1T-nickel ditelluride (space group No. 164) was studied in OFR2, where its spin moment per Ni atom equals 0.00 μB.

Within HSEsol, spinel CdSc2S4 is found to have an E_form of -1.8 eV/atom.

Cs2Ag2TiS4 (space group No. 132) was studied in PBE0, where its theoretical VBM–CBM gap equals 3.2 eV. In the lab, it shows a band gap of 2.44 eV (optical absorption).

AgBiP2Se6 (space group No. 148) was studied in HSEsol, where its E_form equals -0.2 eV/atom.

Within RPBE, Ca2InNbO6 (space group No. 14) is found to have an optical dielectric constant of 4.80.

Within revPBE+D3, Cs2Hg6S7 (space group No. 102) is found to have a V/N of 27 Å^3/atom. Measurements on it find a volume of 27.62 Å³/atom (215 K, diffraction).

Within r2SCANh, holmium nitride (space group No. 225) (at the r²SCAN equilibrium geometry) (remark: 4f levels left out) is found to have a theoretical VBM–CBM gap of 0.9 eV. As measured, HoN (Fm-3m) has a smallest direct gap of 1.48 eV (film, optical spectroscopy).

monticellite (CaMgSiO4) (space group Pnma) was studied in GGA-PBE, where its shear modulus of a randomly oriented polycrystal equals 53.8 GPa, its orientation-averaged Young's modulus equals 137 GPa, its aggregate Poisson's ratio equals 0.270, its elastic modulus C11 equals 143 GPa, its elastic modulus C12 equals 70.3 GPa and its elastic modulus C13 equals 54.2 GPa. In the lab, CaMgSiO4 (Pnma) shows a shear modulus of 55.2 GPa (monticellite (olivine), single crystal, 298 K, isotropic average).